Simulation summary

GaAs in P4_2/mnm, no. 136, (100)-oriented surface, 17.3 Å film
functional: DFT (LDA)
E_vac − E_VBM: 5.08 eV
lab value: GaAs (F-43m): ionisation energy 5.34 eV (single crystal, (100) face, c(4x4) reconstruction)

BaHfAs2 in R-3m, (11-20) surface, 8.0 Å film
functional: HISS+SOC
E_vac − E_VBM: 3.77 eV

GeS in P6_3mc, no. 186, nanosheet, 3 layers
functional: DFT (LDA)
remark: doubtful
E_vac − E_VBM: 5.52 eV
lab value: GeS (orthorhombic (GeS-type, Pnma)): ionisation energy 5.7 eV (photoemission)

wurtzite MnSe, (10-10)-oriented surface, 7.2 Å film
functional: SCAN+rVV10
remark: not the ground state
E_vac − E_VBM: 4.85 eV

LuScO3 in Pnma, no. 62, (100)-oriented surface, 11.3 Å film
functional: r²SCAN+rVV10
E_vac − E_VBM: 6.15 eV

Na3TaS4 in I-42m, no. 121, (100)-oriented surface, 9.2 Å film
functional: DFT-r2SCAN
E_vac − E_VBM: 5.77 eV

K2NaBi in P63/mmc, (10-10) surface, 9.8 Å film
functional: HISS
E_vac − E_VBM: 2.63 eV

Hg3S2Se in Cc, no. 9, (010)-oriented surface, 12.7 Å film
functional: rMS-RPBEl
E_vac − E_VBM: 5.32 eV

In2GaAlTe4 in C2, no. 5, (100)-oriented surface, 17.6 Å film
functional: DFT-HSE06
E_vac − E_VBM: 5.22 eV

ScI3 in R-3, no. 148, nanosheet, 4 layers
functional: DFT (LDA)
E_vac − E_VBM: 6.48 eV

CaMg5P4 in P-3m1, (11-20) surface, 8.4 Å film
functional: r²SCAN+D4
E_vac − E_VBM: 4.56 eV

BeHg4Te5, film, in (010) orientation,, about 9 Å thick (on the ordered crystal's own axes), with S for the outermost Te
functional: DFT-HSE06
E_vac − E_VBM: 5.75 eV

CaPb2Te3 in Immm, (010) surface, 9.6 Å film
functional: vdW-DF3-opt1
E_vac − E_VBM: 4.73 eV

Mg3Bi2 in R-3c, (0001) surface, 17.2 Å film
functional: LAK
E_vac − E_VBM: 5.02 eV

La2ZnTiO6 in P2_1/c, no. 14, (010)-oriented surface, 8.4 Å film
functional: DFT-PBEsol
E_vac − E_VBM: 5.86 eV

SnAs in R3m, no. 160, nanosheet, 3 layers
functional: rMS-RPBEl
E_vac − E_VBM: 4.58 eV

Hf3Zr2Se10 in C2/m, no. 12, nanosheet, 2 layers
functional: rVV10
E_vac − E_VBM: 5.68 eV

SrCu2SiS4 in I-42m, (100) surface, 15.3 Å film
functional: DFT-HSE06
E_vac − E_VBM: 5.58 eV

Cd4ZnSe5 in R3m, no. 160, (11-20)-oriented surface, 4.2 Å film
functional: DFT-HSE06
E_vac − E_VBM: 6.33 eV

CdNiF4, (010) film, about 10 Å thick ({110} on the underlying tetragonal axes), with Cl for the outermost F
functional: DFT-PBEsol
E_vac − E_VBM: 5.88 eV

In5NP3As in Cm, no. 8, (010)-oriented surface, 6.1 Å film
functional: HISS
E_vac − E_VBM: 5.84 eV

ScSiSe3 in R-3, no. 148, nanosheet, 4 layers
functional: DFT-r2SCAN
E_vac − E_VBM: 6.38 eV

MgHfPt2Sb2 in I-42d, no. 122, (110)-oriented surface, 4.5 Å film
functional: SCAN+rVV10
E_vac − E_VBM: 4.30 eV

Bi2SSe2 in Pnma, no. 62, (010)-oriented surface, 6.1 Å film
functional: DFT-HSE06
E_vac − E_VBM: 5.48 eV